| Formula | Symmetry | System | Method | Remark | Result | measured |
|---|---|---|---|---|---|---|
| monoclinic Al2CuNi | No. 10 | +1% biaxial strain parallel to (001), zero out-of-plane strain | WC | - | density of states within about 0.2 eV of the Fermi energy 0.369 states/eV per atom; Fermi velocity averaged over the Fermi surface 6.608 10⁵ m/s | - |
| RuCoNiSi6 | P3m1 | +1.5% biaxial strain in the (0001) plane, other dimensions held | r²SCAN+rVV10 | - | density of states within about 0.2 eV of the Fermi energy 0.307 states/eV per atom | - |
| ZrNbO4 | R-3m | - | PBE | - | density of states within about 0.2 eV of the Fermi energy 0.952 states/eV per atom | - |
| orthorhombic N3NbTiV | No. 44 | uniaxial strain ε = -1.5% along [100] | PBE | - | density of states within about 0.2 eV of the Fermi energy 0.537 states/eV per atom; spin polarization ratio near the Fermi energy 10.63 %; maximum spin magnetic moment on a single atom 0.679 μ_B; strain energy Es 2.689 meV/atom; uniaxial stress (tension positive) -5.812 GPa | - |
| tetragonal KLaO4W | No. 107 | - | PBEsol | - | density of states within about 0.2 eV of the Fermi energy 0.411 states/eV per atom | - |
| Hf2TiN3 | I4/mmm | - | revTPSS | - | density of states within about 0.2 eV of the Fermi energy 0.335 states/eV per atom | - |
| monoclinic IrSi4Ti3 | No. 6 | -1% equibiaxial strain in (001) | PBEsol | - | density of states within about 0.2 eV of the Fermi energy 0.571 states/eV per atom; strain energy Es 2.313 meV/atom; average of the two in-plane principal stresses (tension taken as positive) -2.482 GPa | - |
| CrB-type SrSi | Cmcm | +2.4% biaxial strain in the (100) plane | LDA (VWN) | - | density of states within about 0.2 eV of the Fermi energy 0.394 states/eV per atom | - |
| rhombohedral Sb3ScSeTe2 | No. 160 | - | r2SCAN | doubtful | density of states within about 0.2 eV of the Fermi energy 0.110 states/eV per atom | - |
| monoclinic PtSe4Ta | No. 10 | same cell size and shape as TaPtS4 | r²SCAN+D3(BJ) | - | density of states within about 0.2 eV of the Fermi energy 0.554 states/eV per atom | - |
| rhombohedral Sb | R-3m | +2.25% biaxial strain in the (0001) plane, other dimensions held | WC | doubtful | density of states within about 0.2 eV of the Fermi energy 0.062 states/eV per atom | - |
| tetragonal CoCuNi6 | No. 123 | uniaxial strain ε = -0.8% along [001] | optB88-vdW | - | density of states within about 0.2 eV of the Fermi energy 1.176 states/eV per atom; spin polarization ratio near the Fermi energy -71.11 %; maximum spin magnetic moment on a single atom 1.664 μ_B | - |
| tetragonal As4CdCu3Mg2 | No. 111 | - | LDA+SOC | - | density of states within about 0.2 eV of the Fermi energy 0.451 states/eV per atom | - |
| rhombohedral AsIn4PSb2 | No. 160 | -1% equibiaxial strain in (0001) | PBEsol | doubtful | density of states within about 0.2 eV of the Fermi energy 0.044 states/eV per atom | - |
| NbS2Se2W | - | 2D sheet, strained +1.5% along both in-plane axes | PBEsol | - | density of states within about 0.2 eV of the Fermi energy 0.549 states/eV per atom; strain energy Es 5.827 meV/atom; average in-plane stress σ2D (+ tensile, − compressive) 2.093 N/m | - |
| cubic AlCMn3 | No. 221 | - | LDA | - | density of states within about 0.2 eV of the Fermi energy 1.097 states/eV per atom; spin polarization ratio near the Fermi energy -32.48 %; maximum spin magnetic moment on a single atom 2.405 μ_B | ordered moment = 1.25 μB (perovskite type, for Mn) |
| cubic AlMoRu2 | No. 225 | same cell size and shape as NbRu2Al | PBEsol | - | density of states within about 0.2 eV of the Fermi energy 1.018 states/eV per atom; Fermi velocity averaged over the Fermi surface 2.292 10⁵ m/s | - |
| trigonal Cd2O5SnZn | No. 156 | same cell size and shape as ZnGe2SnO5 | rev-vdW-DF2 | - | density of states within about 0.2 eV of the Fermi energy 0.396 states/eV per atom | - |
| Si5C3 | Pm | at 12 GPa | LAK | - | density of states within about 0.2 eV of the Fermi energy 0.206 states/eV per atom | - |
| rhombohedral AgCrSeTe | No. 160 | +3% biaxial strain parallel to (0001), zero out-of-plane strain | optB88-vdW | - | density of states within about 0.2 eV of the Fermi energy 0.496 states/eV per atom; Fermi velocity averaged over the Fermi surface 3.144 10⁵ m/s; spin polarization ratio near the Fermi energy 99.59 %; maximum spin magnetic moment on a single atom 3.224 μ_B; strain energy Es 16.11 meV/atom; average of the two in-plane principal stresses (tension taken as positive) 2.926 GPa | - |
| trigonal ordered Ta0.5Nb0.5P | No. 156 | - | PBE | doubtful | density of states within about 0.2 eV of the Fermi energy 0.422 states/eV per atom | - |
| L10 PdFe | P4/mmm | - | revPBE | - | density of states within about 0.2 eV of the Fermi energy 0.617 states/eV per atom; Fermi velocity averaged over the Fermi surface 4.838 10⁵ m/s; spin polarization ratio near the Fermi energy -57.25 %; maximum spin magnetic moment on a single atom 2.888 μ_B | ordered moment = 3.01 μB (for Fe, extrapolated from room temperature to 0 K, by neutron diffraction) |
| orthorhombic Mo2P4ReTa | No. 25 | - | PBEsol | - | density of states within about 0.2 eV of the Fermi energy 0.376 states/eV per atom | - |
| rhombohedral Hg5Sn | No. 155 | - | PBE | - | density of states within about 0.2 eV of the Fermi energy 0.348 states/eV per atom | - |
| monoclinic AlFe3GeMo3 | No. 6 | - | PBE | - | density of states within about 0.2 eV of the Fermi energy 0.786 states/eV per atom; spin polarization ratio near the Fermi energy -2.60 %; maximum spin magnetic moment on a single atom 2.145 μ_B | - |
| cubic EuMg | No. 221 | uniaxial strain ε = -2% along [001] | PBE | doubtful | density of states within about 0.2 eV of the Fermi energy 1.631 states/eV per atom; spin polarization ratio near the Fermi energy 56.47 % | - |
| Co2InBi | P21 | at 4 GPa | PBE | doubtful | density of states within about 0.2 eV of the Fermi energy 0.699 states/eV per atom | - |
| hexagonal BiFeLa2O6 | No. 187 | - | RPBE | - | density of states within about 0.2 eV of the Fermi energy 0.259 states/eV per atom; spin polarization ratio near the Fermi energy 1.19 %; maximum spin magnetic moment on a single atom 3.870 μ_B | - |
| Hg | P6/mmm | -0.8% uniaxial strain along [0001] | r2SCAN | doubtful | density of states within about 0.2 eV of the Fermi energy 0.148 states/eV per atom | - |
| tetragonal AsBaY | No. 139 | -2% equibiaxial strain in (110) | PBEsol | - | density of states within about 0.2 eV of the Fermi energy 1.015 states/eV per atom | - |
| WC | P63/mmc | - | revPBE | - | density of states within about 0.2 eV of the Fermi energy 0.290 states/eV per atom | - |
| tetragonal Mn2PtZn | No. 99 | - | LAK | not the ground state | density of states within about 0.2 eV of the Fermi energy 0.544 states/eV per atom; Fermi velocity averaged over the Fermi surface 3.781 10⁵ m/s; spin polarization ratio near the Fermi energy -47.96 %; maximum spin magnetic moment on a single atom 3.685 μ_B | - |